When AsRbSeZn2 in I-4m2 is calculated with r2SCAN+D3(BJ), the atomic volume is 28.0 Å³/atom.
When GeHfSiTi in Pmm2 is calculated with RPBE, the average DOS within approximately ±0.2 eV of the Fermi level is 0.465 states/eV per atom.
We ran DFT-PBE on CTi2 in R-3m ((10-10) in-plane biaxial strain of -1.5%, no out-of-plane cell relaxation) and found that its calculated Eg is 0.00 eV.
We ran DFT-PBEsol on a 2D slab of HfSe2Te2Ti (biaxial in-plane strain ε = -2%) (remark: doubtful) and found that its electron work function is 4.94 eV.
When BrCl3In4 in P4/mmm (using the Ag4Cl3Br cell parameters) is calculated with DFT-PBE, the average DOS within approximately ±0.2 eV of the Fermi level is 0.117 states/eV per atom.
We ran DFT-PBEsol on CdO2Zn in P4/mmm and found that its a is 3.200 Å, its c-axis length is 4.513 Å, its ρ is 7.540 g/cm³ and its mean nearest-neighbor separation is 2.256 Å.
When Ba2O6SnTi in P4/mmm (ε_[110] = +3%, uniaxial) is calculated with rigid-ion Morse (force field), the atomic volume is 13.7 Å³/atom.
We ran DFT-r2SCAN on a 2D slab of SnTe and found that its conduction band minimum below the vacuum level is 3.26 eV.
When Al2BaO6Zr in I-42m is calculated with DFT-r2SCAN, the conduction-band effective mass is 1.85 m_0.
When HfO8W3 in C2/m is calculated with LAK (remark: doubtful: it includes the strain energy of another functional's geometry), the formation enthalpy is -2.36 eV/atom.
We ran RPBE+D3 on Cd5S3Se2 in Cm and found that its directionally averaged hole effective mass (harmonic mean) is 0.262 m_0.
When Ge4Pb2SiSn in Amm2 (biaxially strained by -1.5% in the (010) plane) is calculated with DFT-r2SCAN (remark: doubtful: the average over energy may be far from the value at the Fermi level itself, and can even change the other way), the average DOS within approximately ±0.2 eV of the Fermi level is 0.066 states/eV per atom.
We ran HSE06@PBE on a 2D slab of Hf2Pt2S5Se3 and found that its calculated minimum direct energy gap is 1.946 eV.
When CaC2-I in I4/mmm is calculated with HSE06@PBE, the calculated minimum direct energy gap is 3.766 eV.
We ran DFT-PBE on CdMgSSe in P3m1 and found that its ρ is 3.897 g/cm³, its mean nearest-neighbor separation is 2.555 Å, its a is 4.212 Å, its c-axis length is 6.871 Å and its mean distance between the magnesium site and the 4 closest atoms is 2.542 Å.
Experimentally, Al2MgS4 (Pnma) has a volume of 19.10 Å³/atom (diffraction). When Al2MgS4 in Fd-3m is calculated with DFT-PBEsol, the atomic volume is 18.7 Å³/atom.
We ran DFT-PBEsol on Ni2AuSn in Cmcm (-2.4% uniaxial strain along [100]) and found that its average DOS within approximately ±0.2 eV of the Fermi level is 0.538 states/eV per atom, its total energy per atom referenced to zero strain is 0.885 meV/atom and its uniaxial stress (tension positive) is -0.512 GPa.
When CdHgSe4Zn2 in P3m1 ((0001) in-plane biaxial strain of +3%, no out-of-plane cell relaxation) is calculated with PBE0, the calculated Eg is 1.44 eV.
When BiCaK in P4/nmm is calculated with SevenNet-0 (machine-learned potential), the formation enthalpy is -0.67 eV/atom.
We ran DFT (LDA) on C3Ge3Pb4Sn2 in P3m1 and found that its average DOS within approximately ±0.4 eV of the Fermi level is 0.314 states/eV per atom.
We ran PET-OMat-S (machine-learned potential) on MoN6V5 in P-6m2 and found that its arithmetic mean of the Voigt and Reuss shear moduli is 236.6 GPa, its aggregate Young's modulus Y (VRH) is 579.6 GPa, its elastic stiffness constant C11 is 652.5 GPa, its elastic stiffness constant C12 is 172.6 GPa, its elastic stiffness constant C13 is 170.4 GPa and its elastic stiffness constant C33 is 846.5 GPa.
We ran DFT-PBEsol on MgO3Ti in C2/m (biaxially strained by +1% in the (001) plane) and found that its directionally averaged hole effective mass (harmonic mean) is 2.313 m_0, its total energy per atom referenced to zero strain is 1.721 meV/atom and its mean in-plane normal stress in the tension-positive convention is 2.744 GPa.
We ran PBE+D4 on In2AlN3 in Cmc21 and found that its calculated Eg is 0.69 eV.
We ran GW (G₀W₀@PBE) on GaO7ScSi2 in C2 and found that its calculated minimum direct energy gap is 6.373 eV.